crystal  space group  system  method  remark  result  expt.
B1 strontium sulfide  -  under an applied pressure of 1.5 GPa  PBE+D3  -  theoretical band gap Eg 2.79 eV  SrS (rock salt, Fm-3m) at ambient pressure: band gap = 4.3 eV (indirect)
ScF3  Pm-3m  -  GGA-PBEsol  -  average volume per atom 16.3 A^3/atom  volume = 16.15 Å³/atom (300 K, diffraction)
SrMgH₄  #36  -  HSE06@PBE  -  theoretical band gap Eg 3.75 eV  -
AgAu₄Sn  #187  -  GGA-PBE  -  density of states within about 0.2 eV of the Fermi energy 0.235 states/eV per atom  -
Sr₂RuNbO₆  #123  -  SevenNet-0 (machine-learned potential)  without LO-TO splitting  maximum zone-center phonon frequency (no LO-TO splitting) 703 cm⁻¹  -
ScGe₂SbSe₅  #156  (0001) plane strained biaxially by -1.5%  DFT-LDA  -  direction-averaged hole mass mh (harmonic mean) 0.640 m_0  -
NbTeSe  -  two-dimensional crystal  GGA-PBEsol  doubtful  workfunction 5.29 eV  -
ZrSe2  P-3m1  at 3 GPa  HSE  -  theoretical band gap Eg 0.16 eV  ZrSe2 (1T, P-3m1) at ambient pressure: band gap = 1.1 eV
LuAl₃O₆  #146  -  r²SCAN  -  electron effective mass m* 0.42 m_0  -
manganese aluminum  #221  fixed MnPt cell  r²SCAN+rVV10  -  highest spin moment of any atom 3.441 μ_B  unstrained MnAl (τ, P4/mmm): ordered moment = 1.94 μB (for Mn)
InAlN2  Cm  +1.2% uniaxial strain along [010]  r²SCAN  -  electron effective mass m* 0.19 m_0  -
ordered GaP₀.₂₅As₀.₇₅  #8  -  PW91  -  direction-averaged hole mass mh (harmonic mean) 0.070 m_0  -
Ru₅Si₃  #193  -  r²SCAN  -  density of states within about 0.4 eV of the Fermi energy 0.686 states/eV per atom  -
GeSi5  P3m1  -  PET-OMat-S (machine-learned potential)  -  incompressibility 83 GPa  -
SnGe2SiO8  P2/m  +0.5% biaxial strain in the (001) plane  GGA-PBEsol  -  longest Si bond length in the first coordination shell 1.859 Å; out-of-plane strain ε⊥ for the (001) orientation -0.565 %  -
SrSc₂TiO₆  #44  -  r²SCAN  doubtful: it includes the strain energy of another functional's geometry  ΔEf -3.50 eV atom⁻¹  -